Formula & Space group & Method & Remark & Magnetic moment [μB per atom] & lab value \\
\hline
Th$_4$TiN$_5$ & Immm, No. 71 & DFT-r2SCAN & - & 0.0 & - \\
ordered GaSe$_{0.5}$S$_{0.5}$ & R3m, No. 160 & DFT-r2SCAN & - & 0.0 & - \\
Ba$_4$Ti$_2$O$_7$(O$_2$) & P4/mmm, No. 123 & r2SCAN+U+rVV10 & - & 0.0 & - \\
Li$_3$CuGa$_2$Al$_2$Ge$_8$N$_{16}$ & Pm, No. 6 & DFT-r2SCAN & - & 0.0 & - \\
Se16O31 & C2 & r2SCAN+rVV10 & - & 0.0 & - \\
AgBe4SbO7 & P63mc & DFT-r2SCAN & - & 0.0 & - \\
Nb2Mo4PdHg5C4 & P-3m1 & DFT-r2SCAN & - & 0.0 & - \\
CaMgTe$_2$ & I$\bar{4}$2d, No. 122 & r2SCAN+rVV10 & - & 0.0 & - \\
MnFeTiSb$_2$(PO$_4$)$_6$ & P1, No. 1 & r2SCAN+U & the magnetic order is undecided & 0.3 & - \\
La$_8$Pd$_9$Se$_{12}$ & I$\bar{4}$2d, No. 122 & DFT-r2SCAN & - & 0.0 & - \\
CuAu$_3$ & I$\bar{4}$3m, No. 217 & DFT-r2SCAN & - & 0.0 & - \\
Zn6SiCl16 & I-43m & DFT-r2SCAN & - & 0.0 & - \\
pyrochlore Ho$_2$Mn$_2$O$_7$ & - & r2SCAN+U & 4f moments left out & 0.5 & saturation moment per atom = 1.127 μB (powder, SQUID saturation magnetisation at 5 K) \\
LiSc$_4$Zn$_3$ & I4/mmm, No. 139 & DFT-r2SCAN & - & 0.0 & - \\
BiMn$_3$(IO$_3$)(SeO$_3$)$_7$ & P1, No. 1 & DFT-HSE06 & the magnetic order is undecided & 0.1 & - \\
In$_2$P$_3$N$_7$ & P$\bar{4}$2$_1$m, No. 113 & DFT-r2SCAN & - & 0.0 & - \\